compound; symmetry; measured; theory; cell volume per atom [Å³ per atom]
orthorhombic LuOsGe; Pnma, no. 62; -; r2SCAN meta-GGA; 18
MgGa2Te4; R-3m; -; vdW-DF3-opt2; 31
orthorhombic La2Ru2Ge; Immm, no. 71; -; r2SCAN meta-GGA; 22
tetragonal Cs2PdI2Cl4; I4/mmm, no. 139; volume 33.15 Å³/atom (diffraction); r2SCAN+rVV10; 32
Ca2MgGe2; P4/mbm; -; r2SCAN meta-GGA; 24
vacancy-ordered double perovskite Cs2TeBr6; -; volume 35.85 Å³/atom (diffraction); rev-vdW-DF2; 36
rhombohedral Ti2VB2C2; R3m, no. 160; -; DFT (PBEsol); 9
tetragonal Li2MgOF2; I4/mmm, no. 139; -; r2SCAN meta-GGA; 9
monoclinic MgSnI4; C2/m, no. 12; -; r2SCAN+rVV10; 38
TlGaF6; R-3; -; r2SCAN+rVV10; 13
cubic BaAu; Fm-3m, no. 225; BaAu (Pnma): volume 32.83 Å³/atom (diffraction); DFT (PBE); 38
orthorhombic Rb2ZnO2; Ibam, no. 72; Rb2ZnO2 (P21/c): volume 21.15 Å³/atom (diffraction); r2SCAN meta-GGA; 19
orthorhombic Mg3Cu2Sb3; Imm2, no. 44; -; r2SCAN meta-GGA; 21
triclinic Na5Pb2Cl13; P-1, no. 2; -; r2SCAN+rVV10; 27
Hf2Ga3Sb; Cmcm; -; r2SCAN meta-GGA; 19
monoclinic TaS2Cl2; C2/m, no. 12; -; r2SCAN+rVV10; 25